## BaCmF₅ (space group C2/c)
r2SCAN results
Cm spin moment magnitude (with SOC): 6.27 μ_B

## V6Ge2P (space group P-62m)
r2SCAN results
average imaginary part of the interband relative permittivity (800–2500 nm): 34

## Sr₂AlGe₃ (space group Fmmm)
r2SCAN results
ρλ product along the least favorable axis: 50.1 ×10⁻¹⁶ Ω m²

## Pd₃Zn₂Al (space group P3̄m1)
r2SCAN results
450 nm reflectance: 38 %
550 nm reflectance: 56 %
633 nm reflectance: 76 %
650 nm reflectance: 79 %

## BaAg₂Zn₃ (space group P6/mmm)
r2SCAN results
perceptual lightness L*: 88
CIELAB a*: -2
CIELAB b*: 1
CIELAB chroma C*: 3

## SrCa7Mn7TiO23 (space group P1)
HSE06 results
size of the largest magnetic moment inside any manganese atomic sphere: 3.21 μ_B

## Co₂Nb₂O₇ (space group C2/m)
r2SCAN+U results
first-neighbor distance r(Nb–O): 1.84 Å
first-neighbor distance r(Co–O): 2.02 Å

## Rb₂SeS₃ (space group C2/c)
r2SCAN+rVV10 results
energy offset between the first and second valence bands: 0.06 eV

## SmNiGe₃ (space group Cmmm)
r2SCAN results
average imaginary part of the interband relative permittivity (800–2500 nm): 26

## TlBaVO₄ (space group Pnma)
r2SCAN results
energy offset between the first and second valence bands: 0.02 eV

## Ba₄In₂P (space group I4/mmm)
r2SCAN results
450 nm reflectance: 35 %
550 nm reflectance: 37 %
633 nm reflectance: 33 %
650 nm reflectance: 34 %

## Zr2IrCu (space group Fm-3m)
r2SCAN results
calculated VBM–CBM gap: 0.0 eV

## SrFe₂Rh₃ (space group P6/mmm)
r2SCAN results
4d-projected local density of states at the Fermi level per eV per strontium atom: 0.13
3d-projected local density of states at the Fermi level per eV per iron atom: 0.48
4d-projected local density of states at the Fermi level per eV per rhodium atom: 0.70

## La₂AgGa₂ (space group C2/m)
r2SCAN results
4s-projected electron count per Ga site in the occupied bands: 1.2
centroid of the occupied Ga 4s PDOS (EF = 0): -6.06 eV
4p-projected electron count per Ga site in the occupied bands: 2.3
centroid of the occupied Ga 4p PDOS (EF = 0): -1.63 eV

## LiTlNpSe3 (space group Cmcm)
r2SCAN+rVV10 results
6s-projected electron count per Tl site in the occupied bands: 1.9
occupied Tl 6s band centre relative to the VBM: -4.19 eV
6p-projected electron count per Tl site in the occupied bands: 0.9
6d-projected electron count per Np site in the occupied bands: 2.3
5f-projected electron count per Np site in the occupied bands: 3.9
occupied Np 5f band centre relative to the VBM: -0.85 eV

## InGaCrF₆ (space group C2)
r2SCAN+U results
volume per atom: 17 A^3/atom

## Ni3Pd (space group Pmm2)
r2SCAN results
magnetic moment: 0.7 μB/atom
observed: Ni0.75Pd0.25 (alloy, Fm-3m): saturation moment per atom 0.59 μB

## Zn₄Ta₂O₉ (space group P1̄)
r2SCAN results
average QTAIM atomic volume of Zn: 9.9 Å3
average QTAIM atomic volume of Ta: 9.1 Å3
average QTAIM atomic volume of O: 13.0 Å3

## BaNdAuSe₂S (space group Cmcm)
r2SCAN+rVV10 results
electron effective mass along the a axis: 0.46 m_e
c-axis electron effective mass: 0.99 m_e
effective mass of electrons along the crystallographic b axis: 1.2 m_e

## V2IrN (space group R-3m)
r2SCAN results
perceptual lightness L*: 83
CIELAB a*: 4
CIELAB b*: -2
CIELAB chroma C*: 5

## DyPSeS₃ (space group P1̄)
r2SCAN+rVV10 results
first-neighbor distance r(P–S): 2.00 Å
first-neighbor distance r(P–Se): 2.22 Å
first-neighbor distance r(Dy–S): 2.71 Å

## Cs₅AgI₄ (space group I4/mmm)
r2SCAN+rVV10 results
electron density-of-states effective mass: 1.4 m_e
effective conduction band density of states (300 K): 4.2e+19 per cm³
CB1–CB2 separation: 0.77 eV
effective mass (holes): 1.1 m_e
effective hole mass for density of states calculations: 2.6 m_e
Nv at 300 K: 1e+20 per cm³

## Rb₂K₃NpS₆ (space group C2/m)
r2SCAN+rVV10 results
4p-projected electron count per Rb site in the occupied bands: 6.0
occupied Rb 4p band centre relative to the VBM: -9.87 eV
3p-projected electron count per K site in the occupied bands: 6.0
occupied K 3p band centre relative to the VBM: -13.11 eV
6d-projected electron count per Np site in the occupied bands: 3.0
5f-projected electron count per Np site in the occupied bands: 3.9

## MgPd₂PtO₆ (space group Cmmm)
r2SCAN results
average QTAIM atomic volume of Mg: 5.1 Å3
average QTAIM atomic volume of Pd: 11.5 Å3
average QTAIM atomic volume of Pt: 16.5 Å3
average QTAIM atomic volume of O: 11.0 Å3

## GaAl (space group P1̄)
r2SCAN results
bulk modulus: 74 GPa

## Se₂O₅ (space group P2₁/c)
HSE06 results
calculated VBM–CBM gap: 4.7 eV

## Li₂Mn₃Cl₈ (space group Cmce)
r2SCAN+U results
maximum local spin magnetic moment μ_spin within a sphere: 4.50 μ_B
average spin splitting in the highest 1 eV of occupied states: 0.010 eV
splitting between spin-up and spin-down bands averaged over the bottom 1 eV of empty states: 0.003 eV
energy difference E_non-AM − EAM between the most stable non-altermagnetic and altermagnetic orders: -0.2 meV per magnetic atom

## Na₂BeSiS₄ (space group I4̄)
r2SCAN shifted to the HSE06 gap results
ordinary refractive index at 589 nm: 2.14
refractive index nc at 589 nm: 2.10

## Sc₂CBi (space group P6₃/mmc)
r2SCAN results
remark: metallic, and in good metals electrons carry most of the heat
bulk-to-shear modulus ratio: 1.78
vl: 4.97 km/s
transverse sound velocity: 2.82 km/s
mean acoustic wave velocity: 3.13 km/s
TD: 351 K
minimal lattice thermal conductivity (k_min): 0.83 W m⁻¹ K⁻¹

## FrAsH (space group C2/m)
r2SCAN+rVV10 results
average partial charge on francium by Bader partitioning: 0.74 e
average partial charge on arsenic by Bader partitioning: -0.38 e
average partial charge on hydrogen by Bader partitioning: -0.36 e

## HfNbB₃ (space group Cmcm)
r2SCAN results
average QTAIM atomic volume of Hf: 11.2 Å3
average QTAIM atomic volume of Nb: 13.3 Å3
average QTAIM atomic volume of B: 9.3 Å3

## C18H10Br2N2O2S (space group C2/c)
r2SCAN+rVV10 results
electric field gradient Vzz at O: 12.0 ×10²¹ V/m²
quadrupole asymmetry parameter for oxygen: 0.17
abs(CQ) for O: 7.44 MHz
O NQR frequency ν_NQR (highest line): 2.22 MHz
electric field gradient Vzz at N: -10.1 ×10²¹ V/m²
quadrupole asymmetry parameter for nitrogen: 0.38